Simulation summary

Q: What does LDA give for delafossite PdCoO2 [R-3m] (+1.6% biaxial strain in the (10-10) plane, other dimensions held)?
A: The electronic density of states near the Fermi level (within about 0.2 eV) is 0.245 states/eV per atom and the average electron speed at the Fermi level is 3.732 10⁵ m/s.

Task: estimate the PBEsol+SOC result for L10 PtV ((100) biaxial strain, ε = +4.5%).
Answer: electronic density of states near the Fermi level (within about 0.2 eV) 0.856 states/eV per atom and average electron speed at the Fermi level 3.906 10⁵ m/s

Task: estimate the MS2 result for SnCo2Ti [Fm-3m] (cell parameters taken from HfCo2Sn).
Answer: electronic density of states near the Fermi level (within about 0.2 eV) 0.244 states/eV per atom, average electron speed at the Fermi level 4.367 10⁵ m/s, spin polarisation near the Fermi level 92.14 % and maximum local spin moment 1.202 μB
Experiment gives unstrained SnCo2Ti (Fm-3m) an ordered moment of 1.03 μB (for Co, Moment per Co).

Task: estimate the HSE06 result for VZrSe2Te2 [P2/m] (cell parameters taken from ZrHfSe2Te2).
Answer: electronic density of states near the Fermi level (within about 0.2 eV) 0.328 states/eV per atom, spin polarisation near the Fermi level 44.08 % and maximum local spin moment 1.905 μB

Task: estimate the mBEEF result for InPdCuLa [R3m].
Answer: electronic density of states near the Fermi level (within about 0.2 eV) 0.678 states/eV per atom and average electron speed at the Fermi level 4.536 10⁵ m/s

Q: What does r2SCAN give for Al2PtNi [Fm-3m]?
A: The electronic density of states near the Fermi level (within about 0.2 eV) is 0.372 states/eV per atom, the average electron speed at the Fermi level is 8.260 10⁵ m/s, the free-carrier plasma energy averaged over all directions is 7.415 eV and the direction-averaged ρλ is 7.909 10⁻¹⁶ Ω m².

Q: What does r2SCAN+D3(BJ)-ATM give for W3Mo [P2/m] (cell parameters taken from TiW3)?
A: The electronic density of states near the Fermi level (within about 0.2 eV) is 0.428 states/eV per atom, the average electron speed at the Fermi level is 8.018 10⁵ m/s, the free-carrier plasma energy averaged over all directions is 7.696 eV and the direction-averaged ρλ is 7.968 10⁻¹⁶ Ω m².

Q: What does BEEF-vdW give for Ni6CuNb [Cmmm] (under an applied pressure of 2 GPa)?
A: The electronic density of states near the Fermi level (within about 0.2 eV) is 1.097 states/eV per atom.

Task: estimate the LDA result for CuScLaSi2 [I-4m2].
Answer: electronic density of states near the Fermi level (within about 0.2 eV) 0.541 states/eV per atom

Task: estimate the r2SCAN result for Mg3AuZn2 [P4/mmm].
Answer: electronic density of states near the Fermi level (within about 0.2 eV) 0.269 states/eV per atom, free-carrier plasma energy averaged over all directions 8.130 eV, in-plane Drude plasma frequency 8.313 eV, c-axis Drude plasma frequency 7.750 eV, direction-averaged ρλ 9.516 10⁻¹⁶ Ω m² and product of resistivity and electron mean free path in the ab plane 9.157 10⁻¹⁶ Ω m²

Q: What does LAK give for CaSn2As [P4/mmm] (on the lattice of CaSn2Sb)?
A: The electronic density of states near the Fermi level (within about 0.2 eV) is 0.521 states/eV per atom and the average electron speed at the Fermi level is 7.282 10⁵ m/s.

Q: What does LDA (VWN) give for Pt2Pd3Mg [P-3m1]?
A: The electronic density of states near the Fermi level (within about 0.2 eV) is 0.883 states/eV per atom.

Q: What does AM05 give for YAu2Al [Fm-3m]?
A: The electronic density of states near the Fermi level (within about 0.2 eV) is 0.420 states/eV per atom.

Task: estimate the r2SCAN+SOC result for CuRhMg4 [P4/mmm].
Answer: electronic density of states near the Fermi level (within about 0.2 eV) 0.270 states/eV per atom

Task: estimate the LDA result for Sc3As2S [P-3m1] ((0001) plane strained biaxially by +3.6%, remaining dimensions unchanged).
Answer: electronic density of states near the Fermi level (within about 0.2 eV) 0.353 states/eV per atom, strain-induced change in total energy 33.17 meV atom⁻¹ and mean biaxial stress (tension positive) 7.426 GPa

Q: What does HSE06 give for WZrGeSi3 [P4mm]?
A: The electronic density of states near the Fermi level (within about 0.2 eV) is 0.216 states/eV per atom.

Q: What does PBEsol give for AlRu3Mo4 [P4/mmm] (cell parameters taken from Ta4Ru3Al)?
A: The electronic density of states near the Fermi level (within about 0.2 eV) is 1.066 states/eV per atom.

Q: What does r2SCAN give for InCu4Au [F-43m]?
A: The electronic density of states near the Fermi level (within about 0.2 eV) is 0.367 states/eV per atom.

Task: estimate the SG4 result for PbTi2 [Cmcm].
Answer: electronic density of states near the Fermi level (within about 0.2 eV) 1.181 states/eV per atom

Q: What does PBEsol give for BaLiN [P42/mmc]?
A: The electronic density of states near the Fermi level (within about 0.2 eV) is 0.102 states/eV per atom, the Hill shear modulus is 18.37 GPa, the modulus of elasticity (Hill average) is 48.84 GPa, the C11 is 84.62 GPa, the C12 is 21.00 GPa and the C13 is 31.70 GPa.

Q: What does LDA give for CuAgV3 [I4mm]?
A: The electronic density of states near the Fermi level (within about 0.2 eV) is 0.819 states/eV per atom.

Task: estimate the r2SCAN result for CoLuPO [P4/nmm].
Answer: electronic density of states near the Fermi level (within about 0.2 eV) 0.216 states/eV per atom, spin polarisation near the Fermi level 35.02 % and maximum local spin moment 0.545 μB

Task: estimate the PBEsol result for Cu2Sn3Al [Fmm2] (uniaxial [010] strain of -3.6%, laterally clamped).
Answer: electronic density of states near the Fermi level (within about 0.2 eV) 0.347 states/eV per atom, strain-induced change in total energy 11.02 meV atom⁻¹ and uniaxial stress σ (positive in tension) -5.527 GPa

Q: What does WC give for CoVGe [P63/mmc] ((0001) plane strained biaxially by -2.4%, remaining dimensions unchanged) (remark: doubtful: the average over energy may be far from the value at the Fermi level itself, and can even change the other way)?
A: The electronic density of states near the Fermi level (within about 0.2 eV) is 1.012 states/eV per atom.